{"compound": "K2Sn3Te5", "space_group": "C2/m", "method": "DFT-PBEsol", "modulus of rigidity (Hill average) [GPa]": 8.87, "E_Hill [GPa]": 23.11, "ν_H": 0.303, "longitudinal sound speed in the polycrystalline material [km/s]": 2.510, "transverse sound velocity v_t of the polycrystalline aggregate [km/s]": 1.334, "Debye temperature from elastic constants [K]": 134.8}
{"compound": "RhAl3", "space_group": "P4_2/mnm", "system": "Ir replacing Rh (Ir_Rh), substituted fraction x = 1/8", "method": "hybrid DFT (HSE06)", "substitutional energy [eV]": 0.14}
{"compound": "RuRh", "system": "film with its surfaces parallel to the (10-11) planes, approximately 9 Å in thickness, {20-21}-oriented with respect to the parent hexagonal axes", "method": "hybrid DFT (HSE06)", "calculated bandgap [eV]": 0.00}
{"compound": "vacancy-ordered double perovskite rubidium hexaiodopalladate", "system": "(111) surface plane, 6.4 Å thick film", "method": "DFT (r2SCAN)", "mean nearest-neighbour distance [Å]": 2.944, "height difference between the highest and lowest nuclei in the film [Å]": 3.154, "minimum distance between any two atoms [Å]": 2.711}
{"compound": "PdGaO2", "space_group": "R-3m", "system": "(11-20) surface plane, 5.9 Å thick film", "method": "DFT-PBEsol", "calculated smallest valence-to-conduction band gap at the same k-point [eV]": 0.224}
{"compound": "TiCu3O4", "space_group": "P2/m", "system": "neutral Cu vacancy (V_Cu) (site 3 of 3), 32-atom supercell", "method": "HLE16", "total spin moment m_s of the cell [μ_B]": 2.999, "largest local spin magnetic moment μ_spin [μ_B]": 0.495}
{"compound": "YInSe3", "space_group": "P2_1/m", "method": "DFT (r2SCAN)", "minimum distance between any two atoms [Å]": 2.531}
{"compound": "ZrHgS2", "space_group": "R-3m", "system": "(11-20) surface plane, 7.2 Å thick film", "method": "DFT (r2SCAN)", "ionization potential [eV]": 5.24}
{"compound": "MgNbCo2", "space_group": "Fm-3m", "system": "(110) surface, 10.6 Å film", "method": "DFT-PBEsol", "specific surface energy [J/m2]": 2.00}
{"compound": "TiCu2", "system": "(10-10) film, about 7 Å thick, with Ag for the outermost Cu", "method": "MS1", "workfunction [eV]": 4.53}
{"compound": "NbRh", "space_group": "P2/m", "system": "(001) surface, 18.0 Å film", "method": "hybrid DFT (HSE06)", "remark": "doubtful: it includes the strain energy of another functional's geometry", "specific surface energy [J/m2]": 2.31}
{"compound": "pyroxene SrCoGe2O6", "system": "(001) surface plane, 7.9 Å thick film", "method": "DFT-PBEsol", "ionization potential [eV]": 4.40}
{"compound": "CoTeBr", "space_group": "Pmmn", "method": "rVV10", "modulus of rigidity (Hill average) [GPa]": 22.09, "E_Hill [GPa]": 54.99, "largest local spin magnetic moment μ_spin [μ_B]": 0.122, "ν_H": 0.244}
{"compound": "In6Ga2NAs7", "space_group": "P1", "method": "DFT (r2SCAN)", "V/N [Å^3/atom]": 23.1}
{"compound": "ErHCl", "space_group": "R-3m", "system": "sheet, 1 layer", "method": "rVV10", "magnetic moment per atom [μ_B/atom]": 0.88}
{"compound": "Ba2CePtO6", "space_group": "Fm-3m", "system": "neutral Ce vacancy, 40-atom cell", "method": "PBEsol+SOC", "remark": "doubtful: the moment doesn't fit the electron count, so bands are partly filled on this k-mesh", "total spin moment m_s of the cell [μ_B]": 2.64, "largest local spin magnetic moment μ_spin [μ_B]": 0.323, "magnitude of the largest atomic orbital magnetic moment [μ_B]": 0.225}
{"compound": "Zr4CoNiPt2", "space_group": "Pm", "method": "AM05", "remark": "doubtful: it includes the strain energy of another functional's geometry", "enthalpy of formation [eV atom⁻¹]": -0.72}
{"compound": "MgPbS2", "space_group": "C2/m", "method": "WC", "m_h* (harmonic average over directions) [m0]": 0.636}
{"compound": "cesium pentafluoroaluminate", "space_group": "P4/mmm", "measured": "Cs2AlF5 (Pmn21): volume = 19.29 Å³/atom (295 K, diffraction)", "method": "SevenNet-l3i5 (machine-learned potential)", "V/N [Å^3/atom]": 21.7}
{"compound": "BaSr2Zn", "space_group": "C2/m", "system": "Cd substituting for Zn, 1 in 8", "method": "r²SCAN+SOC", "DOS near E_F (about ±0.4 eV) [states/eV per atom]": 0.971}
{"compound": "KSrNb2O6", "space_group": "Cmmm", "system": "Se replacing O (Se_O) (site 2 of 2), substituted fraction x = 1/18", "method": "SevenNet-0 (machine-learned potential)", "substitutional energy [eV]": 4.39}
{"compound": "SrHfP2O8", "space_group": "C2/m", "system": "As substituting for P, 1 in 6", "method": "DFT (LDA)", "calculated widest gap in the density of states around E_F [eV]": 4.353, "calculated energy gap between occupied and unoccupied states [eV]": 4.353}
{"compound": "LaMo11Ir4", "space_group": "Immm", "system": "dopants on nearby sites", "method": "MACE-MPA-0 (machine-learned potential)", "remark": "doubtful: the cell's symmetry or starting geometry may have kept it from a lower structure", "defect pairing energy (negative when pairing is favourable) [eV]": -0.596}
{"compound": "TaNbN", "space_group": "P2_1/m", "system": "(010) surface plane, 9.3 Å thick film", "method": "DFT-PBEsol", "specific surface energy [J/m2]": 2.99}
{"compound": "Rb2NbCl6", "space_group": "Fm-3m", "system": "Sb replacing Nb (Sb_Nb), substituted fraction x = 1/4", "method": "DFT (r2SCAN)", "remark": "doubtful: the average over energy may be far from the value at the Fermi level itself, and can even change the other way", "DOS near E_F (about ±0.4 eV) [states/eV per atom]": 0.626}
{"compound": "magnesium peroxide", "space_group": "Pa-3", "method": "DFT (r2SCAN)", "V/N [Å^3/atom]": 9.4}
{"compound": "BaPt4In6", "space_group": "P-6m2", "system": "neutral In vacancy (V_In) (11-fold site), 33-atom supercell", "method": "DFT (r2SCAN)", "DOS near E_F (about ±0.4 eV) [states/eV per atom]": 0.372}
{"compound": "tantalum dioxide", "space_group": "P2_1/c", "system": "(010) surface plane, 9.6 Å thick film", "method": "optB88-vdW", "remark": "doubtful: it includes the strain energy of another functional's geometry", "specific surface energy [J/m2]": 1.54}
{"compound": "Ta2AlO6", "space_group": "P4_2/mnm", "system": "(100) surface plane, 4.6 Å thick film", "method": "DFT (r2SCAN)", "specific surface energy [J/m2]": 1.37}
{"compound": "Pd2B", "space_group": "Pnnm", "system": "(001) surface, 6.2 Å film", "method": "DFT-PBEsol", "remark": "doubtful", "DOS near E_F (about ±0.2 eV) [states/eV per atom]": 0.403}
{"compound": "Ta5WCN5", "space_group": "Pm", "system": "S replacing N (S_N) (site 1 of 5), substituted fraction x = 1/10", "method": "HISS", "DOS near E_F (about ±0.4 eV) [states/eV per atom]": 0.161}
{"compound": "BaRhPtIn2", "space_group": "P4/nmm", "method": "HISS+SOC", "DOS near E_F (about ±0.2 eV) [states/eV per atom]": 0.367}